DFT results

β-Ti3Au in Pm-3n by r²SCAN => volume 16.5 Å³/atom; vs measured: volume 16.54 Å³/atom (diffraction)
CaFeSi2O6 in C2/c by r²SCAN => elastic constant C33 260 GPa, elastic constant C44 65.2 GPa, elastic constant C66 39.1 GPa